Calculated properties

Formula; Symmetry; System; Functional; V/N [A^3/atom]; expt.
AlB2-type HfB2; P6/mmm; -; r2SCAN; 9.9; volume 9.90 Å³/atom (diffraction)
zinc-blende BP; F-43m; -; RPBE+D3; 11.7; volume 11.77 Å³/atom (diffraction)
B2 NiAl; Pm-3m; -; EAM (force field); 13.3; volume 11.96 Å³/atom (diffraction)
SrCd2Ga2 intermetallic; I4/mmm; -; PET-OMAD-S (machine-learned potential); 22.7; -
Nowotny–Juza LiMgAs; -; at 5 GPa; PET-OMat-S (machine-learned potential); 18.2; -
Ca2As; I4/mmm; -; LDA; 25.2; -
tantalum molybdenum nitride (TaMoN2); P-6m2; -; LDA; 10.1; -
hexagonal close-packed Ti; -; -1.5% isotropic strain within the (0001) plane; PET-OMat-S (machine-learned potential); 16.9; unstrained Ti (P63/mmc): volume 17.64 Å³/atom (diffraction)
L1₁-ordered PtCu; -; -; SevenNet-l3i5 (machine-learned potential); 14.0; -
GaB2N2P; I-4m2; -; AM05; 9.5; -
Pb2SnS2Se; I4/mmm; +0.75% isotropic strain within the (001) plane; PBEsol; 26.2; -
ordered Sc0.75In0.25N; Pm-3m; -; PBEsol; 11.6; -